DFT results

When the (11-20) surface of In3AsSb2 (P3m1) (4.5 Å film) is calculated with PBEsol, the ionization potential is 4.9 eV. We ran RPBE on the (11-20) surface of TiSiC2 (P3m1) (6.5 Å film) and found that its ionization potential is 4.0 eV. We ran HSE06 on a sheet of AlBP2 and found that its ionization potential is 5.7 eV. We ran PBE+D2 on a two-dimensional crystal of 3R-MoS2 (R3m, rhombohedral) (2-layer) (remark: doubtful) and found that its ionization potential is 5.3 eV. When MoS2 (2H monolayer, P63/mmc) is measured, the ionisation energy is 6.02 eV (monolayer, UPS). We ran PBEsol on TiGeCSi(11-20) surface (P3m1, trigonal) (t_film = 5.4 Å) and found that its ionization potential is 4.7 eV. When a two-dimensional crystal of SnBiSbTe4 (R3m, rhombohedral) (2-layer) is calculated with r²SCAN+rVV10 (remark: doubtful), the ionization potential is 5.0 eV. When MgO(110) surface (Fm-3m, cubic) (t_film = 8.9 Å) is calculated with r²SCAN+rVV10, the ionization potential is 4.9 eV. In experiments on MgO (Fm-3m), the ionisation energy is 6.7 eV (MIES). We ran r²SCAN+rVV10 on cubic Cs3AlF6(110) surface (t_film = 6.5 Å) and found that its ionization potential is 6.6 eV.